r²SCAN run on orthorhombic Bi₂ZnB₂O₇ (space group Pba2) finished: volume = 12.2 Å³ per atom [experiment: volume 12.13 Å³/atom (293 K, diffraction)]
HSE06+SOC run on monoclinic Li₂Nb₄O₁₁ (space group C2/c), mobile holes (h⁺) finished: Seebeck coefficient at 600 K (doping 1e+18 per cm³) = 760 μV/K, Seebeck coefficient at 600 K (doping 1e+19 per cm³) = 562 μV/K, Seebeck coefficient at 600 K (doping 1e+20 per cm³) = 367 μV/K, Seebeck coefficient at 600 K (doping 1e+21 per cm³) = 187 μV/K